Calculated properties

marcasite-type ruthenium diarsenide (space group Pnnm, #58), with r2SCAN cell and atomic positions by G0W0 from r²SCAN → calculated band gap 0.89 eV; vs observed: band gap = 0.8 eV (powder, 300 K, optical reflectance)
cadmium chloride (CdCl<sub>2</sub>) (space group R-3m, #166), geometry from r2SCAN plus rVV10 nonlocal correlation by DD-r²SCANH with spin-orbit coupling → calculated band gap 6.44 eV; vs observed: band gap = 6.4 eV (single crystal, near-normal-incidence reflectance)
ceria (CeO<sub>2</sub>) (space group Fm-3m, #225), with r2SCAN cell and atomic positions by HSE06, changed by as much as spin-orbit coupling changes the semilocal one → calculated band gap 3.45 eV; vs observed: band gap = 3.15 eV
mullite-type Bi<sub>2</sub>Fe<sub>4</sub>O<sub>9</sub> by optB88-vdW → calculated band gap 0.62 eV; vs observed: optical gap = 2.13 eV (mullite-type, powder, direct transition, calcined above 873 K, diffuse reflectance)
RbAg<sub>2</sub>SbS<sub>4</sub> (space group P3<sub>2</sub>21, #154) by PBE0 → calculated band gap 2.52 eV
γ-cesium lead iodide (space group Pnma, #62), geometry from r2SCAN plus rVV10 nonlocal correlation by GLLB-SC → calculated band gap 2.93 eV
M-type hexaferrite PbFe<sub>12</sub>O<sub>19</sub> by B3LYP → calculated band gap 2.82 eV; vs observed: band gap = 2.3 eV
Ba<sub>3</sub>InS<sub>4</sub>Cl (space group I4/mcm, #140) by optB88-vdW → calculated band gap 2.77 eV